DFT results

With rigid-ion Morse (force field), we obtain for Li4ZrTiSi2O10 (#99) (-2.4% equibiaxial strain in (001)) (remark: doubtful: it relaxed to a cell whose proportions differ from the given one's by over 8%) a volume of 10 Å³/atom.
With PBEsol+U, we obtain for zeta-Nb2O5 a theoretical band gap of 2.5 eV. When Nb2O5 (phase not stated) is measured, the band gap is 3.4 eV (approximate).
With GGA-PBEsol, we obtain for TaNbBi2 (#44) a lowest optical phonon at the zone centre (negative if imaginary) of 81.19 cm⁻¹.
Calculations on Fe (Fm-3m) with revPBE (remark: doubtful) yield an elastic constant C44 of 231.8 GPa, a Poisson's ratio (Hill average) of 0.246, a longitudinal speed of sound in a polycrystal of 7.420 km/s, a transverse speed of sound in a polycrystal of 4.304 km/s and an elastic Debye temperature of 651.6 K. Experimentally, Fe (Im-3m) has a Poisson's ratio of 0.29 (Armco iron), a longitudinal speed of sound of 5.85 km/s (293 K, isotropic solid), a transverse speed of sound of 3200 m/s and a Debye temperature of 460 K (298 K, calorimetric, from heat capacity).
With PET-OMat-S (machine-learned potential), we obtain for Rb2MnS2 (#72) a volume of 30 Å³/atom. In experiments on Rb2MnS2 (Ibam), the volume is 29.44 Å³/atom (diffraction).
With GGA-PBEsol, we obtain for In3BN4 (#156) (remark: without LO-TO splitting) a highest zone-center phonon of 1153 cm-1.
Calculations on Ge5Si7 (P3m1) (+1% uniaxial strain along [1-100]) with GGA-PBEsol yield a volume of 21 Å³/atom.
With HSE06@PBE, we obtain for In2Ga2P3As (#25) (+2% strain along the [100] axis, no transverse cell relaxation) a theoretical smallest direct gap of 1.271 eV.
Calculations on 2H-AlN (+3.6% equibiaxial strain in (0001)) with GGA-PBEsol yield a lattice constant a of 3.226 Å, a lattice constant c of 4.860 Å, a density of 3.108 g/cm³, a mean distance to the nearest neighbour of 1.913 Å, a shortest distance from Al to its first shell of neighbours of 1.913 Å and a longest distance from Al to its first shell of neighbours of 1.933 Å. Measurements on unstrained AlN (P63mc) find a = 3.11, c = 4.982 Å (fully relaxed) and a density of 3.23 g/cm³ (typical polycrystalline ceramic).
With PBE+D3(BJ), we obtain for Ge3Si3N8 (#174) (+3% equibiaxial strain in (0001)) an electron effective mass of 0.35 m_e.
With GGA-PBEsol, we obtain for AuCuSb (#25) (-1.5% equibiaxial strain in (001)) a density of states within about 0.2 eV of the Fermi level of 0.383 states/eV per atom, an energy relative to the unstrained cell of 1.417 meV/atom and a mean in-plane stress, positive in tension of -0.748 GPa.
With GGA-PBEsol, we obtain for Ga3AlN4 (#8) (constrained to the In3AlN4 lattice) an electron effective mass of 0.08 m_e.
With GGA-PBE, we obtain for InGaSb2 (P3m1) a lowest optical phonon at the zone centre (negative if imaginary) of 59.58 cm⁻¹.
With GGA-PBEsol, we obtain for theta-Al2O3 (under uniaxial strain of +1.2% in the [001] direction) a lattice constant a of 11.73 Å, a lattice constant b of 2.921 Å, a lattice constant c of 5.705 Å, a density of 3.577 g/cm³, a mean distance to the nearest neighbour of 1.794 Å and a shortest distance from Al to its first shell of neighbours of 1.763 Å. As measured, Al2O3 (C2/m) has a = 11.854, b = 2.904, c = 5.622 Å (neutron powder diffraction, on the paper's own axes). As measured, unstrained Al2O3 (θ, C2/m) has a density of 3.69 g/cm³.
With GGA-PBEsol, we obtain for HfSnO4 (#65) a formation energy of -2.6 eV/atom.
Calculations on ZrCr4In8 (#42) with GGA-PBE yield a formation energy of 0.2 eV/atom.